{"formula": "CsMg2Cd2P3", "sg": "R-3m", "xc": "PBEsol", "volume [Å³ per atom]": 25}
{"formula": "YCu4Ga", "sg": "Cmmm", "xc": "PET-OMAD-S (machine-learned potential)", "volume [Å³ per atom]": 15}
{"formula": "LaTiNi2", "sg": "Amm2", "xc": "HSE06", "volume [Å³ per atom]": 18}
{"formula": "NbMoVCrC2", "sg": "P4mm", "xc": "HSE06", "volume [Å³ per atom]": 11}
{"formula": "ZrPtCuAl", "sg": "F-43m", "xc": "MACE-MPA-0 (machine-learned potential)", "volume [Å³ per atom]": 16}
{"formula": "La2AsSe", "sg": "P4/mmm", "xc": "LDA", "volume [Å³ per atom]": 27}
{"formula": "Tl2HgSiSe4", "sg": "I-42m", "case": "at 0.5 GPa", "xc": "HSE06", "volume [Å³ per atom]": 28}
{"formula": "CuInSTe", "sg": "I2_12_12_1", "xc": "r2SCAN+SOC", "volume [Å³ per atom]": 26}
{"formula": "titanium trialuminide", "sg": "Fmmm", "xc": "HSE06", "volume [Å³ per atom]": 16}
{"formula": "TaWSe3Te", "sg": "P3m1", "xc": "HSE06+D3(BJ)", "volume [Å³ per atom]": 21}
{"formula": "LiNbRhTl", "sg": "F-43m", "xc": "WC", "volume [Å³ per atom]": 16}
{"formula": "Sr2AuAg", "sg": "P4/mmm", "xc": "PBEsol", "volume [Å³ per atom]": 27}
{"formula": "ZnAlAsS", "sg": "R3m", "xc": "WC", "volume [Å³ per atom]": 21}
{"formula": "SrMg2Ti2O7", "sg": "Imm2", "case": "at 8 GPa", "xc": "MS1", "volume [Å³ per atom]": 11}
{"formula": "TaCo2B2", "sg": "I4/mmm", "case": "-0.75% biaxial strain in the (110) plane", "xc": "r²SCAN", "volume [Å³ per atom]": 9}
{"formula": "chalcopyrite silver indium selenide", "sg": "I-42d", "experiment": "volume = 27.27 Å³/atom (diffraction)", "xc": "HSE06", "volume [Å³ per atom]": 28}
{"formula": "HfSeH2", "sg": "R3m", "xc": "PET-OMAD-S (machine-learned potential)", "volume [Å³ per atom]": 12}
{"formula": "ordered Ba0.5Ca0.5N2", "sg": "C2", "case": "-2% biaxial strain in the (001) plane", "xc": "HSE06", "volume [Å³ per atom]": 15}
{"formula": "CaIn2As2", "sg": "R-3m", "xc": "r²SCAN", "volume [Å³ per atom]": 27}
{"formula": "Y2CoAl3", "sg": "Cm", "xc": "PET-OMat-S (machine-learned potential)", "volume [Å³ per atom]": 20}
{"formula": "In5N3Sb2", "sg": "R-3m", "xc": "HSE06", "volume [Å³ per atom]": 18}
{"formula": "CsAuZnTeSe", "sg": "C2/m", "xc": "PBEsol", "volume [Å³ per atom]": 31}
{"formula": "kesterite copper zinc germanium sulfide", "xc": "rev-vdW-DF2", "volume [Å³ per atom]": 19}
{"formula": "Co5As", "sg": "Cmmm", "xc": "r²SCAN", "remark": "doubtful: it relaxed to a cell whose proportions differ from the given one's by over 8%", "volume [Å³ per atom]": 11}